Simulation summary

Mg5NiIn (P4/mmm, No. 123), -1.5% biaxial strain in the (001) plane
functional: r2SCAN meta-GGA
lattice constant a: 4.405 Å
lattice constant c: 7.252 Å
density: 3.481 g/cm³
mean distance to the nearest neighbour: 2.765 Å
shortest distance from In to its first shell of neighbours: 3.109 Å
longest distance from In to its first shell of neighbours: 3.115 Å

MgSc3O (Cmmm, No. 65)
functional: BEEF-vdW
density of states within about 0.2 eV of the Fermi level: 0.642 states/eV per atom

Pb4N2Se (Cmcm)
functional: r2SCAN meta-GGA
density: 9.726 g/cm³
mean distance to the nearest neighbour: 2.509 Å
lattice constant a: 3.858 Å
lattice constant b: 12.66 Å
lattice constant c: 13.08 Å
mean distance from the Pb site to its first shell of neighbours: 2.599 Å

Zn2PtO4 (Imma, No. 74), Imma order with 62% unlike pairs
functional: r2SCAN meta-GGA
calculated band gap: 0.00 eV

MgVF6 (Fm-3m, No. 225)
functional: MACE-MPA-0 (machine-learned potential)
bulk modulus: 76 GPa

HfTi2Te6 (P-31m, No. 162), +1.2% biaxial strain in the (0001) plane
functional: r2SCAN+D3(BJ)
lattice constant a: 6.748 Å
lattice constant c: 6.550 Å
density: 6.685 g/cm³
mean distance to the nearest neighbour: 2.798 Å
shortest distance from Hf to its first shell of neighbours: 2.856 Å
longest distance from Hf to its first shell of neighbours: 2.856 Å

dichromium phosphide (Fm-3m, No. 225)
functional: r2SCAN meta-GGA
remark: doubtful
shear modulus (Hill average): 70.36 GPa
Young's modulus (Hill average): 174.8 GPa
highest zone-centre vibration of the computed cell: 377.7 cm⁻¹
Poisson's ratio (Hill average): 0.242
longitudinal speed of sound in a polycrystal: 6.359 km/s
transverse speed of sound in a polycrystal: 3.709 km/s

Rb2MgCdF6 (Fm-3m, No. 225), +2% biaxial strain in the (001) plane
functional: HSE06 hybrid DFT
calculated band gap: 7.10 eV

Ta7Zn6 (R-3m, No. 166)
functional: r2SCAN meta-GGA
density: 13.40 g/cm³
mean distance to the nearest neighbour: 2.625 Å
lattice constant a: 5.051 Å
lattice constant c: 27.91 Å
mean distance from the Zn site to its 12 nearest neighbours: 2.768 Å

silicon(IV) oxide (P6322, No. 182), -2.4% uniaxial strain along [0001]
functional: HSE06+BSE
binding energy of the lowest direct exciton: 1.312 eV
refractive index at 589 nm with excitons: 1.502
experimental value: unstrained SiO2 (amorphous, fused silica): refractive index = 1.459 (fiber); unstrained SiO2 (α-quartz, P3121): exciton binding energy = 0.6 eV (single crystal, approximate, absorption edge minus first exciton peak)

sodium aluminum hexafluoride (I4/mmm, No. 139), at 5 GPa
functional: DFT-LDA
volume: 12.4 Å³ per atom
experimental value: Na3AlF6 (P21/c) at ambient pressure: volume = 11.79 Å³/atom (295 K, diffraction)

LiICl2 (P63/mmc, No. 194), at 1 GPa
functional: r2SCAN meta-GGA
onset of strong absorption (10 per μm): 3.546 eV
reflectance at 589 nm: 14.76 %
refractive index at 589 nm: 2.247
extinction coefficient at 589 nm: 0.038
refractive index at 193 nm: 1.546
extinction coefficient at 193 nm: 0.564

Ag5In2 (P-1, No. 2), on the lattice of Ag5Al2
functional: DFT (PBEsol)
mean distance to the nearest neighbour: 2.762 Å
mean distance from the In site to its 12 nearest neighbours: 2.849 Å

Cs2PoI6 (Fm-3m, No. 225), +3% biaxial strain in the (110) plane
functional: HSE06 hybrid DFT
calculated band gap: 2.31 eV

CaCoNi2Ga4 (R-3m, No. 166), +0.75% biaxial strain in the (10-10) plane
functional: r2SCAN meta-GGA
strain normal to the (10-10) plane: -0.567 %

Cu2CdSiTe4 (Ama2, No. 40), +4.5% shear strain between [100] and [010]
functional: DFT (PBEsol)
remark: doubtful: the gap is so narrow that the bands may be inverted
electron effective mass: 0.07 electron masses

BaMg2Si2O7 (C2/c, No. 15), +3% biaxial strain in the (001) plane
functional: r2SCAN meta-GGA
lattice constant a: 7.461 Å
lattice constant b: 13.07 Å
lattice constant c: 13.45 Å
density: 3.587 g/cm³
mean distance to the nearest neighbour: 1.769 Å
shortest distance from Mg to its first shell of neighbours: 1.960 Å
experimental value: BaMg2Si2O7 (C2/c): a = 7.246, b = 12.714, c = 13.748 Å (on the paper's own axes)

CoAl2 (I4/mmm), on the lattice of RuAl2
functional: r2SCAN meta-GGA
mean distance to the nearest neighbour: 2.565 Å
mean distance from the Co site to its 14 nearest neighbours: 2.774 Å

Pb6SSeTe4 (Cm, No. 8), -3% biaxial strain in the (100) plane, other dimensions held
functional: MACE-MPA-0 (machine-learned potential)
energy relative to the unstrained cell: 20.35 meV/atom
mean in-plane stress, positive in tension: -3.686 GPa

Ba2Ga2O5 (Imma)
functional: SCAN
remark: doubtful
hole mass (harmonic mean over directions): 1.885 m_e

bismuth monotelluride (F-43m, No. 216)
functional: OFR2
formation energy: 0.26 eV per atom
experimental value: BiTe (P-3m1): formation enthalpy = -34 kJ/mol (298 K, EMF of concentration cells)

Mg2Cd2HgTe5 (Cm, No. 8)
functional: r2SCAN meta-GGA
formation energy: -0.68 eV per atom

Co2PtPd (P4/mmm)
functional: DFT (PBEsol)
magnetic moment: 1.11 μB per atom

Co4PtNi3 (C2/m, No. 12)
functional: MACE-MPA-0 (machine-learned potential)
volume: 11.7 Å³ per atom

Mg2Cd2ZnS5 (P1, No. 1), P1 order with 60% unlike pairs
functional: r2SCAN meta-GGA
electron effective mass: 0.23 electron masses

CdSnSTe (P4/mmm, No. 123), at 2 GPa
functional: DFT (PBEsol)
volume: 24.8 Å³ per atom

KScSe2 (P4/mbm)
functional: AM05
remark: doubtful: it includes the strain energy of another functional's geometry
formation energy: -1.25 eV per atom

Ba2IrPtSe6 (Fm-3m, No. 225)
functional: MS0
formation energy: -0.67 eV per atom

C6F6 (P21/c, No. 14)
functional: r2SCAN+D3(BJ)-ATM
hole mass (harmonic mean over directions): 4.003 m_e

C16H22Br6F2N2Pb (P-1)
functional: HSE06+D3
remark: doubtful: two programs disagree under rVV10
hole mass (harmonic mean over directions): 5.157 m_e

Ni3CuAl2 (P3m1, No. 156)
functional: EAM (force field)
remark: doubtful: it relaxed to a cell whose proportions differ from the given one's by over 8%
elastic constant C44: 22.84 GPa
Poisson's ratio (Hill average): 0.302
longitudinal speed of sound in a polycrystal: 4.039 km/s
transverse speed of sound in a polycrystal: 2.150 km/s
elastic Debye temperature: 305.9 K

Fe2Co4Si3Ge (Pmm2), +2% uniaxial strain along [001], other dimensions held
functional: DFT (PBEsol)
mean distance to the nearest neighbour: 2.360 Å
shortest distance from Si to its first shell of neighbours: 2.309 Å
longest distance from Si to its first shell of neighbours: 2.564 Å